First-principles data

- silver gallium sulfide (AgGaS₂) (I4/mcm): DFT-r2SCAN average volume per atom 20.1 Å³ per atom [lab value: AgGaS2 (I-42d): volume 21.30 Å³/atom (diffraction)]
- Li2PdBr6 (P-31m): HSE06+D3 calculated lowest direct bandgap 2.325 eV
- PtZn2Al (P63/mmc): AM05 electronic density of states near the Fermi level (within about 0.4 eV) 0.224 states/eV per atom
- iron titanium oxide (FeTi₂O₅) (Cmcm): HISS calculated energy of the lowest unoccupied state relative to the highest occupied state 3.058 eV, largest local spin magnetic moment μ_spin 3.557 μB
- intermetallic Ti₃Au₄Al(100) surface (I4/mmm), 8.8 Å film: HISS magnetic moment 0.55 μ_B/atom
- intermetallic InGaBi₂(110) surface (I4̄2d), 4.6 Å film: DFT-HSE06 electron affinity (EA) 3.57 eV
- scandium indium sulfide (Sc₃InS₆) (R3): DFT-HSE06 unit-cell parameter a 6.492 Å, c-axis lattice parameter 17.56 Å
- intermetallic NbRuNiAl(100) surface (I4̄m2), 6.0 Å film: DFT-r2SCAN mean NN distance 2.551 Å, geometric slab thickness excluding atomic radii 4.171 Å, separation of the closest pair of atoms 2.466 Å
- Pb₂CdSTe₂ (P3̄m1): PET-MAD-S 1.6 (machine-learned potential) Voigt–Reuss–Hill shear modulus 18.94 GPa, VRH Young's modulus 50.20 GPa, elastic stiffness c11 71.78 GPa, elastic stiffness c12 37.93 GPa, elastic stiffness c13 36.16 GPa, elastic stiffness c33 67.38 GPa
- nickel indium antimonide (Ni₄InSb) (Cmcm), (110)-oriented surface, 10.9 Å film: vdW-DF-C09 calculated band gap 0.00 eV
- TaNb2W8 (C2/m), (001) surface, 6.9 Å film: DFT-HSE06 work function Φ 3.77 eV
- lead cadmium mercury selenide (PbCd₂Hg₂Se₅) (P1), neutral vacant selenium site (VSe) (next to 1 Cd, 1 Hg and 2 Pb), 30-atom cell: DFT-HSE06 calculated largest energy gap near the Fermi level 0.890 eV, calculated energy of the lowest unoccupied state relative to the highest occupied state 0.890 eV
- intermetallic Pt₂AuZn₆(010) surface (C2/m), 3.8 Å film: DFT-r2SCAN electronic density of states near the Fermi level (within about 0.2 eV) 0.306 states/eV per atom
- RuCo2Ni3Al6 (Pmm2), Cu substituting for Ni (next to 8 Al, 5 Ni and 1 Ru), 1 in 6: DFT-r2SCAN substitutional energy 0.77 eV
- intermetallic BaPt₄In (F4̄3m), substitutional cesium impurity at the barium site (CsBa), 1 in 4: mBEEF electronic density of states near the Fermi level (within about 0.4 eV) 0.414 states/eV per atom
- Hf₃NbC₂Si₂ (P3m1), neutral antisite hafnium on the niobium sublattice (HfNb), 32-atom cell: DFT-PBEsol electronic density of states near the Fermi level (within about 0.4 eV) 0.368 states/eV per atom
- magnesium zinc tin oxide (MgZn₂Sn₅O₈) (Pmm2): r2SCAN+rVV10 average nearest-neighbor distance around Zn (CN = 4) 1.984 Å
- PaO2 (Fm-3m): DFT-HSE06 (remark: doubtful: it includes the strain energy of another functional's geometry) E_f -3.62 eV atom⁻¹
- zinc vanadium oxide (ZnVO₃) (P1̄), (001)-oriented surface, 15.0 Å film: r2SCAN+rVV10 VBM depth below vacuum 5.17 eV
- intermetallic Pd₃Au₂In₂Sn (R3m), substitutional platinum impurity at the palladium site (PtPd) (next to 4 Au, 4 In and 3 Pd), 8.33% Pt: HSE12s electronic density of states near the Fermi level (within about 0.4 eV) 0.276 states/eV per atom
- calcium yttrium silicide (CaY₃Si₈) (P4̄m2), neutral vacant silicon site (VSi) (site 3 of 4), 24-atom cell: DFT-r2SCAN average outward breathing displacement of the defect's nearest neighbours -0.364 Å, largest displacement magnitude among host-lattice atoms 0.393 Å
- cobalt chromium arsenide (CoCrAs₂) (Pmn2₁), (100)-oriented surface, 6.9 Å film: r2SCAN+rVV10 (remark: doubtful: it includes the strain energy of another functional's geometry) surface energy σ 1.58 J m-2
- cadmium indium oxide (CdIn₂O₄) (I4₁/amd), substitutional carbon impurity at the oxygen site (CO), 1 in 16: TASK total magnetic moment per cell 2 μB, largest local spin magnetic moment μ_spin 0.802 μB
- intermetallic Sc₈Ta (I4/mmm): SOGGA electronic density of states near the Fermi level (within about 0.2 eV) 1.548 states/eV per atom
- potassium sodium phosphide (KNa₂P) (Pmmn): r2SCAN+rVV10 electron effective mass m* 0.15 m₀
- Ru₂GeSn (P4/mmm), neutral antisite tin on the germanium sublattice (SnGe), 32-atom cell: DFT-PBEsol electronic density of states near the Fermi level (within about 0.4 eV) 0.323 states/eV per atom
- magnesium copper selenide (MgCu₂Se₂) (R3̄m), (112̄0)-oriented surface, 15.7 Å film: PBEsol+D3 VBM depth below vacuum 4.78 eV
- intermetallic Mg₃Ni₂In₂ (R3̄m): rev-vdW-DF2 electronic density of states near the Fermi level (within about 0.2 eV) 0.332 states/eV per atom
- CoNi3Cu4 (P-4m2): DFT-PBEsol electronic density of states near the Fermi level (within about 0.4 eV) 1.063 states/eV per atom, electron spin polarization in an energy window around EF -53.40 %, largest local spin magnetic moment μ_spin 1.594 μB
- Fe2Pd8Au (C2/m), (001) surface, 11.8 Å film: DFT-HSE06 calculated band gap 0.00 eV
- Ta3Nb2TiC6 (P-1): DFT-HSE06 electronic density of states near the Fermi level (within about 0.4 eV) 0.277 states/eV per atom
- intermetallic ScTiAl₆ (P4/mmm), neutral antisite scandium on the aluminum sublattice (ScAl) (next to 8 Al and 4 Ti), 32-atom cell, from the pure elements: DFT-HSE06 (remark: doubtful: it includes the strain energy of another functional's geometry) ΔEf 0.44 eV